Computed values

Calculations on monoclinic Nb$_5$TiC$_3$N$_3$ (Cm) (-2.4% (010) biaxial strain) with PET-MAD-S 1.6 (machine-learned potential) yield a cell volume per atom of 10.7 A^3/atom.
With PBEsol, we obtain for alpha-vanadium pentoxide (Pmmn) (-1.2% (001) biaxial strain) a cell volume per atom of 12.6 A^3/atom. In the lab, unstrained V2O5 (Pmmn) shows a volume of 12.65 Å³/atom (diffraction).
With PBEsol, we obtain for rhombohedral ordered Ga$_{0.8}$Al$_{0.2}$P (R3m) a cell volume per atom of 20.2 A^3/atom.
Calculations on tetragonal Sc$_5$In$_2$N$_7$ (I$\bar{4}$m2) with PBEsol yield a cell volume per atom of 14.6 A^3/atom.